Simulation summary

[PBEsol] Cd5S3Se2 (R3m): atomic volume = 26.1 Å^3/atom
[PET-OMAD-S (machine-learned potential)] RbAsF6 (R-3): atomic volume = 15.9 Å^3/atom
[PBEsol] Cd2HfSiO6 (No. 8): atomic volume = 11.0 Å^3/atom
[PET-OMat-S (machine-learned potential)] TiNiGa (No. 189): atomic volume = 13.9 Å^3/atom; vs experiment: volume = 14.08 Å³/atom (diffraction)